{"compound": "CrB-type yttrium monosilicide", "space_group": "Cmcm, no. 63", "lab value": "formation enthalpy = -135 kJ/mol (298 K)", "method": "r2SCAN", "energy of formation [eV per atom]": -0.90}
{"compound": "Cl6 Hg3 Se2 Zr1", "space_group": "P2₁/c, no. 14", "lab value": "volume = 27.17 Å³/atom (diffraction)", "method": "r2SCAN+rVV10", "volume [Å³ per atom]": 26.9}
{"compound": "TiP2", "space_group": "Pnma", "method": "PBEsol", "net moment [μB per atom]": 0.00}
{"compound": "SbAsF6", "space_group": "Fdd2", "method": "PBEsol", "calculated band gap [eV]": 4.59}